{"formula": "zinc-blende gallium(III) arsenide", "measured": "volume 22.59 Å³/atom (diffraction)", "xc": "PBEsol+D3", "V/N [Å³/atom]": 22.6}
{"formula": "rhombohedral BeSeTeZn", "sg": "R3m", "case": "+3% uniaxial strain parallel to [1-100]", "xc": "PBEsol", "V/N [Å³/atom]": 22.5}
{"formula": "rhombohedral Au3Cs3P2", "sg": "R-3m", "case": "+2.25% uniaxial strain parallel to [11-20]", "xc": "r2SCAN", "V/N [Å³/atom]": 32.9}
{"formula": "hexagonal CrFe3Ir3V", "sg": "P-6m2", "xc": "PBEsol", "remark": "doubtful", "V/N [Å³/atom]": 12.2}
{"formula": "tetragonal C5Ti4", "sg": "I4/m", "xc": "TM", "V/N [Å³/atom]": 11.1}
{"formula": "orthorhombic ordered SrRu2GeAs0.5P0.5", "sg": "Amm2", "xc": "HSE06", "V/N [Å³/atom]": 18.6}
{"formula": "hexagonal Hg3S2Se", "sg": "P6_3mc", "xc": "PBEsol", "V/N [Å³/atom]": 26.5}
{"formula": "cubic Cl6STl2", "sg": "Fm-3m", "xc": "PBEsol", "V/N [Å³/atom]": 24.7}